DFT results

With rVV10, we obtain for Hf3ZrSe8 [P-3m1] (at 1 GPa) (remark: without LO-TO splitting) a top zone-centre optical mode of 252 1/cm. Calculations on O1 Sr1 [P6₃/mmc] (started as P63/mmc) with GGA-PBEsol (remark: without LO-TO splitting) yield a top zone-centre optical mode of 317 1/cm. Measurements on O1 Sr1 (Fm-3m) find a highest zone-centre phonon of 224.2 cm⁻¹ (TO mode). With GGA-PBEsol, we obtain for Cu6 Hf1 Ni4 Zr1 [Immm] a K_0 of 179 GPa. With M05, we obtain for ceria (CeO₂) (-1.5% uniaxial strain along [001]) a calculated energy gap of 4.44 eV. As measured, unstrained CeO2 (Fm-3m) has a band gap of 3.2 eV (bulk). With GGA-PBEsol, we obtain for In1 Na1 O4 Pb1 [I4̄] a K_0 of 31 GPa. Calculations on S4 Sc2 Sn1 [C2/m] with GGA-PBEsol yield a formation energy from the elements of -1.51 eV atom⁻¹. Calculations on Br2 Cl4 Cs2 Pb1 [I4/mmm] (on the lattice of Cs2GeCl4Br2) with RS-DDH yield a calculated energy gap of 3.17 eV. With r²SCAN, we obtain for L12 Pt₃Cd (+1.6% biaxial strain in the (001) plane, other dimensions held) a density of states N(E) averaged over approximately E_F ± 0.2 eV of 0.925 states/eV per atom, a ⟨v_F⟩ of 4.327 10⁵ m/s, a total energy per atom referenced to zero strain of 10.92 meV/atom and an average in-plane stress (tensile positive) of 6.452 GPa. With GGA-PBEsol, we obtain for alpha-cristobalite GeO2 [P41212] (+3% biaxial strain in the (110) plane, other dimensions held) a total energy per atom referenced to zero strain of 3.751 meV/atom and an average in-plane stress (tensile positive) of 1.295 GPa. With r2SCAN+rVV10, we obtain for Bi1 In4 S4 Sb3 [P1] a formation energy from the elements of -0.47 eV atom⁻¹. Calculations on Al1 O4 V1 [F4̄3m] with GGA-PBEsol yield a VRH Poisson's ratio of 0.395, an aggregate compressional wave velocity V_P of 8.356 km/s, an aggregate shear-wave velocity V_S of 3.485 km/s and an elastic Debye temperature θ_D of 424.8 K. Calculations on 1T-NbTe₂ [P3̄m1] with rVV10 (remark: without LO-TO splitting) yield a top zone-centre optical mode of 244 1/cm. When NbTe2 (monoclinic distorted 1T, C2/m) is measured, the highest zone-centre phonon is 254.1 cm⁻¹ (Raman spectroscopy).